emplectite (CuBiS2), +1.2% biaxial strain in the (001) plane
functional: DFT (PBE)
electron effective mass m*: 0.39 m_e

PdCrO2 (No. 12)
functional: DFT (PBE)
mean atomic volume: 11.4 Å³/atom

tetragonal PbTiO3, +0.8% biaxial strain in the (001) plane
functional: DFT (PBEsol)
remark: without LO-TO splitting
highest-frequency Γ mode without LO–TO splitting: 630 cm^-1
measured: unstrained PbTiO3 (tetragonal perovskite, P4mm): highest zone-centre phonon 626.8 cm⁻¹ (ceramic, 300 K, unpolarised Raman)

RbLiS (No. 129)
functional: RPBE
remark: doubtful
directionally averaged hole effective mass (harmonic mean): 1.221 m_e

K3HI2 (P4/mmm), on the lattice of Rb3HI2
functional: DFT (LDA)
electron effective mass m*: 0.44 m_e

geikielite (MgTiO3) (R-3), on the lattice of MgGeO3
functional: DFT (PBEsol)
mean NN distance: 1.879 angstrom
average nearest-neighbor distance at the 6-coordinate Ti site: 1.958 angstrom

Cd4HfSnO8 (No. 10), at 7.5 GPa
functional: HSE06@PBE
calculated Eg (direct): 2.617 eV

Cu2GeHfO4 (No. 164)
functional: vdW-DF
remark: doubtful: it includes the strain energy of another functional's geometry
E_form: -1.54 eV per atom

CaCu5-type YCu5, -1% biaxial strain in the (0001) plane
functional: DFT (r2SCAN)
relative change in the (0001) interplanar spacing: 0.870 %

Al4O4TeSe (Cmmm)
functional: DFT (PBEsol)
average DOS within approximately ±0.2 eV of the Fermi level: 0.128 states/eV per atom

MoSeTe (No. 187), +3.6% biaxial strain in the (0001) plane, other dimensions held
functional: DFT (LDA)
total energy per atom referenced to zero strain: 32.24 meV/atom
average in-plane normal stress (+ tensile, − compressive): 6.477 GPa

PdNiSi2 (No. 31)
functional: LAK
average DOS within approximately ±0.2 eV of the Fermi level: 0.286 states/eV per atom

In2GaAlO6 (Cm)
functional: rSCAN
remark: doubtful: it includes the strain energy of another functional's geometry
E_form: -2.15 eV per atom

ordered WS0.25Se1.75 (No. 156)
functional: PBE+D3(BJ)
lattice parameter a: 3.262 angstrom
lattice parameter c: 25.40 angstrom
density ρ: 9.368 g/cm^3
mean NN distance: 2.514 angstrom

TaGe2 (No. 139), +3% uniaxial strain along [100], other dimensions held
functional: DFT (PBEsol)
mean NN distance: 2.763 angstrom
smallest first-neighbour distance of germanium: 2.756 angstrom
distance from Ge to its farthest first-shell neighbor: 2.844 angstrom

LiHV2O6 (No. 146)
functional: PET-OMAD-S (machine-learned potential)
remark: without LO-TO splitting
highest-frequency Γ mode without LO–TO splitting: 1213 cm^-1

Cs2PbSnI6 (No. 83), -1% biaxial strain in the (001) plane
functional: DFT (PBEsol)
relative change in the (001) interplanar spacing: 0.477 %

Ba2H3NS6 (No. 189)
functional: DFT (PBE)
remark: doubtful
⟨ε∞⟩: 4.805
orientationally averaged refractive index in the long-wavelength limit: 2.192

RuO2 (Fm-3m)
functional: DFT (PBE)
E_form: -0.88 eV per atom
measured: RuO2 (P42/mnm): formation enthalpy -305 kJ/mol

ZrH4 (No. 63)
functional: DFT (PBEsol)
mean atomic volume: 9.6 Å³/atom

ZrMo2O8, sheet
functional: GLLB-SC
electron effective mass m*: 0.84 m_e

ordered GaSe0.75S0.25 (No. 156), -1.2% biaxial strain in the (0001) plane
functional: PBE+D3(BJ)
lattice parameter a: 3.684 angstrom
lattice parameter c: 15.84 angstrom
density ρ: 4.887 g/cm^3
mean NN distance: 2.427 angstrom
smallest first-neighbour distance of gallium: 2.370 angstrom
distance from Ga to its farthest first-shell neighbor: 2.452 angstrom

Ca3In2 (P4/mbm), on the lattice of Ca3Hg2
functional: DFT (PBE)
remark: doubtful
average DOS within approximately ±0.2 eV of the Fermi level: 0.872 states/eV per atom

PtCoOSe (No. 160)
functional: DFT (PBE)
calculated bandgap: 0.00 eV

ordered Hf0.5Zr0.5O2 (No. 59)
functional: SevenNet-0 (machine-learned potential)
mean atomic volume: 11.5 Å³/atom

ordered Ge0.75Si0.25 (No. 115), +2% uniaxial strain along [001]
functional: DFT (PBE)
remark: doubtful: the gap is so narrow that the bands may be crossed or inverted
calculated Eg (direct): 0.277 eV

ReW2O9 (No. 164)
functional: SCAN
mean atomic volume: 13.5 Å³/atom

ordered Cd0.5Zn0.5S (No. 187)
functional: rVV10
E_form: -0.52 eV per atom

YGa2 (No. 191), -3% uniaxial strain along [0001]
functional: DFT (PBEsol)
remark: without LO-TO splitting
highest-frequency Γ mode without LO–TO splitting: 268 cm^-1

TiMoCN (No. 160)
functional: DFT (PBE)
E_form: -0.73 eV per atom

Au6InSn (No. 25), on the lattice of Cu6InSn
functional: DFT (r2SCAN)
remark: doubtful
average DOS within approximately ±0.2 eV of the Fermi level: 0.281 states/eV per atom

tetragonal GeO2, at 4 GPa
functional: DFT (LDA)
lowest ω_opt(Γ) (< 0 if imaginary): 144.9 cm^-1
⟨ε∞⟩: 4.201
orientationally averaged refractive index in the long-wavelength limit: 2.050
Δn (ne − no): 0.075
measured: GeO2 (P42/mnm) at ambient pressure: electronic permittivity 4.1 (in the basal plane); GeO2 (hexagonal, P3121) at ambient pressure: size of the birefringence 0.04; GeO2 (tetragonal, rutile, P42/mnm) at ambient pressure: refractive index 2.05